Computed values

PET-OMat-S (machine-learned potential) predicts that TiCr5Al2 (P-4m2) (remark: without LO-TO splitting) has a top optical phonon of 397 cm⁻¹.
rVV10 predicts that CO2 (P42/mnm) (at 3 GPa) (remark: without LO-TO splitting) has a top optical phonon of 2282 cm⁻¹. As measured, CO2 (alpha-CO2 (cubic), Pa-3) has a highest zone-centre phonon of 2344 cm⁻¹ (film, 65 K, infrared transmission spectroscopy).
GGA-PBEsol gives NbIrCo (P63/mmc) (remark: without LO-TO splitting) a top optical phonon of 254 cm⁻¹.
SevenNet-0 (machine-learned potential) gives La2Al3LuO9 (P3m1) (remark: without LO-TO splitting) a top optical phonon of 683 cm⁻¹.
PET-OMat-S (machine-learned potential) predicts that Sc2MoO6 (I-42m) (remark: without LO-TO splitting) has a top optical phonon of 885 cm⁻¹.
PET-OMAD-S (machine-learned potential) predicts that ScNi (Pm-3m) (remark: without LO-TO splitting) has a top optical phonon of 201 cm⁻¹.
MACE-MPA-0 (machine-learned potential) predicts that LaAlAs2O6 (R-3) (remark: without LO-TO splitting) has a top optical phonon of 709 cm⁻¹.
GGA-PBEsol gives ordered Mg0.4Zn0.6S0.8Se0.2 (I-4m2) (remark: without LO-TO splitting) a top optical phonon of 396 cm⁻¹.
HSE predicts that ZrNiCuSi2 (I-4m2) (remark: without LO-TO splitting) has a top optical phonon of 507 cm⁻¹.
GGA-PBEsol predicts that ordered Hf0.5Zr0.5Si (P4/mmm) (uniaxial strain ε = +2% along [100]) (remark: without LO-TO splitting) has a top optical phonon of 369 cm⁻¹.
HSE predicts that Hf2Mg2C (R-3m) (remark: without LO-TO splitting) has a top optical phonon of 616 cm⁻¹.
EAM (force field) gives Ag8Zr (I4/mmm) (remark: without LO-TO splitting) a top optical phonon of 185 cm⁻¹.
GGA-PBEsol predicts that AgGe2P3 (Imm2) (remark: without LO-TO splitting) has a top optical phonon of 393 cm⁻¹.
GGA-PBEsol predicts that ScCdGa (P-6m2) (remark: without LO-TO splitting) has a top optical phonon of 208 cm⁻¹.
GFN1-xTB (tight binding) gives InBi4Se7 (P-3m1) (remark: without LO-TO splitting) a top optical phonon of 222 cm⁻¹.
GGA-PBEsol predicts that hcp Pd (P63/mmc) (remark: without LO-TO splitting) has a top optical phonon of 224 cm⁻¹.